First-principles data

At the PBE level, olivine-type MnLiAsO$_4$ (+1% uniaxial deformation along [001], cell otherwise fixed) (remark: not the ground state) shows a magnetic moment of 0.71 μB per atom.

At the revPBE level, NiFe$_2$Mn [P4/mmm] (under uniaxial strain of +2% in the [001] direction) (remark: doubtful) shows a magnetic moment of 0.70 μB per atom.

According to r2SCAN+rVV10, AlFeY$_2$O$_6$ [Fm-3m] (at p = 20 GPa) has a magnetic moment of 0.10 μB per atom.

According to LAK, VHfCSi [R3m] (at p = 10 GPa) has a magnetic moment of 0.18 μB per atom.

According to PW91, Fe$_5$Y [P6/mmm] (-1% equibiaxial strain in (0001)) has a magnetic moment of 1.44 μB per atom.

At the r2SCAN level, ScFeGe [P-62m] (spins ferromagnetic) shows a magnetic moment of 0.89 μB per atom.

According to optB88-vdW, B2 FeRh [Pm-3m] has a magnetic moment of 2.08 μB per atom. When it is measured, the saturation moment per atom is 1.85 μB (CsCl-type, polycrystal, 52.0 at.% Rh; high-temperature ferromagnetic phase, extrapolated to 0 K, magnetization).

At the PBEsol level, Sr2HfRuO6 [I4/m] shows a magnetic moment of 0.20 μB per atom.

At the PBE+U level, Ba3Ni2MoO9 [P63/mmc] shows a magnetic moment of 0.13 μB per atom.

According to PW91, Co3Fe [Pm-3m] has a magnetic moment of 1.84 μB per atom.

According to PBEsol, Ni$_6$PtMn [Fm-3m] (under uniaxial strain of +0.75% in the [001] direction) has a magnetic moment of 0.92 μB per atom.

According to LDA, Mn$_2$SrAs$_2$ [P-3m1] (ferromagnetic (11-20) planes stacked antiferromagnetically) has a magnetic moment of 0.00 μB per atom.

At the PBE level, Co$_5$IrW$_2$ [Amm2] shows a magnetic moment of 0.19 μB per atom.

According to revTPSS, Al$_5$CuRu$_2$IrCo [Pm] has a magnetic moment of 0.03 μB per atom.

At the PBE+U level, CoV$_3$P$_4$O$_{16}$ [Pm] shows a magnetic moment of 0.08 μB per atom.

At the PBE level, CoO [Cmc2$_1$] shows a magnetic moment of 0.00 μB per atom.

According to PBE+U, CoMgO$_2$ [Pmn2$_1$] (under biaxial strain of +2% in the (010) plane, other dimensions fixed) has a magnetic moment of 0.75 μB per atom.

According to r2SCAN, RuNbLaKO$_6$ [F-43m] (under uniaxial strain of +1.5% in the [111] direction) (remark: doubtful) has a magnetic moment of 0.10 μB per atom.

At the rev-vdW-DF2 level, Ni$_2$Mn [I4/mmm] (remark: not the ground state; doubtful) shows a magnetic moment of 0.30 μB per atom.

At the PBE level, RbFeTe2 [C2/c] (-1.5% biaxial strain in the (100) plane) shows a magnetic moment of 0.00 μB per atom.

According to PBE, WCr22C6 [Fm-3m] has a magnetic moment of 0.00 μB per atom.

At the r2SCAN+rVV10 level, Pt$_2$VSe$_4$Te$_2$ [P-3m1] (+2% equibiaxial strain in (0001)) shows a magnetic moment of 0.17 μB per atom.

At the PBE level, Co$_2$Mn$_2$N [Cmmm] (under +3% shear between [010] and [100]) shows a magnetic moment of 1.36 μB per atom.

At the r2SCAN level, NiCo$_2$Fe [P4/mmm] shows a magnetic moment of 1.78 μB per atom.

At the PBEsol level, CoCrBr$_4$ [Cmmm] shows a magnetic moment of 0.17 μB per atom.

At the PBEsol level, SnRuSr$_2$O$_6$ [P4/mmm] shows a magnetic moment of 0.00 μB per atom.

At the PW91 level, CrN [I4/mmm] shows a magnetic moment of 0.00 μB per atom.

At the PBEsol level, NiNaAgF$_4$ [I4mm] shows a magnetic moment of 0.29 μB per atom.

At the PBE level, Heusler MnCo$_2$Ti (under +3.6% shear between [110] and [001]) shows a magnetic moment of 1.24 μB per atom.

According to PBEsol+U, H4FeO2Cl2 [C2/m] (+1.5% biaxial strain in the (010) plane, other dimensions held) has a magnetic moment of 0.44 μB per atom. Measurements on unstrained H4FeO2Cl2 (C2/m) find a saturation moment per atom of 0.4722 μB (in a saturating field, 4 K, static-field magnetization).

At the PBEsol level, Ni$_3$Pt$_2$Co [Cm] (+0.8% equibiaxial strain in (100)) shows a magnetic moment of 0.75 μB per atom.

According to optB88-vdW, Mn2Ni4MgSi [R-3m] has a magnetic moment of 0.98 μB per atom.